Simulation summary

inverse spinel NiFe2O4 (Imma)
functional: revPBE+D3
remark: D3 may have made this false
spin moment of Ni: 1.40 μB
spin moment of Fe: 3.55 μB
measured: NiFe2O4 (Fd-3m): ordered moment = 4.73 μB (for Fe, octahedral site, neutron diffraction); NiFe2O4 (inverse spinel, Fd-3m): ordered moment = 2.22 μB (for Ni, neutron diffraction)

Heusler Ni$_{2}$MnSn (Fm-3m, no. 225)
functional: revPBE+D3
remark: D3 may have made this false
spin moment of Ni: 0.25 μB
spin moment of Mn: 3.48 μB

NiWO$_{4}$ (P2/c, no. 13)
functional: revPBE
spin moment of Ni: 1.53 μB
measured: ordered moment = 2.25 μB (for Ni, by neutron diffraction, on a single crystal)

Ni$_{3}$(BO$_{3}$)$_{2}$ (Pnnm, no. 58)
functional: PBEsol
spin moment of Ni: 1.51 μB

Ni (Fm-3m)
functional: rev-vdW-DF2
spin moment of Ni: 0.64 μB
measured: ordered moment = 0.6 μB (fcc, for Ni, 0 K, neutron diffraction)

Li$_{3}$NiCoMnO$_{6}$ (C2, no. 5)
functional: r²SCAN+rVV10
spin moment of Ni: 1.60 μB
spin moment of Mn: 2.53 μB

spinel Ni$_{3}$S$_{4}$
functional: HSEsol
spin moment of Ni: 1.27 μB

Heusler Ni$_{2}$ZrAl
functional: r²SCAN+D3
spin moment of Ni: 0.00 μB

NiSO$_{4}$·H$_{2}$O (C2/c, no. 15)
functional: vdW-DF-cx
spin moment of Ni: 1.58 μB

NiPS$_{3}$ (C2/m, no. 12)
functional: AM05
remark: it relaxed far from the starting structure
spin moment of Ni: 0.96 μB
measured: ordered moment = 1.05 μB (for Ni, by neutron diffraction)

Ni2MnIn (Fm-3m)
functional: r²SCAN+rVV10
spin moment of Ni: 0.52 μB
spin moment of Mn: 3.82 μB
measured: ordered moment = 0.34 μB (for Ni, 15 K, XMCD), ordered moment = 3.7 μB (for Mn, 15 K, XMCD)

Ni$_{2}$TiAl (Fm-3m, no. 225)
functional: PBE
spin moment of Ni: 0.00 μB

Heusler Ni2HfAl (Fm-3m)
functional: HSE06
spin moment of Ni: 0.26 μB

NiSO$_{4}$ (Cmcm, no. 63)
functional: HSE06+D3
remark: D3 may have made this false
spin moment of Ni: 1.74 μB
measured: ordered moment = 2.1 μB (CrVO4 type, for Ni, neutron diffraction)

NiNb2O6 (Pbcn)
functional: PBE0
spin moment of Ni: 1.72 μB

LiNiPO4 (Pnma)
functional: HSEsol
spin moment of Ni: 1.72 μB
measured: ordered moment = 2.2 μB (olivine, for Ni)

C16 Zr$_{2}$Ni (I4/mcm, no. 140)
functional: BEEF-vdW
spin moment of Ni: 0.00 μB

CdCl2-type NiI$_{2}$
functional: rev-vdW-DF2
spin moment of Ni: 1.19 μB
measured: ordered moment = 1.6 μB (for Ni, at 4.2 K)

pyrite-type NiS2 (Pa-3)
functional: PBEsol
spin moment of Ni: 0.00 μB
measured: ordered moment = 1.17 μB (for Ni, 4.2 K, neutron powder diffraction)

perovskite MgNi$_{3}$C
functional: revPBE
spin moment of Ni: 0.00 μB

rutile NiF2 (P42/mnm)
functional: r²SCAN-L
spin moment of Ni: 1.67 μB
measured: ordered moment = 2 μB (tetragonal, for Ni, 23 K)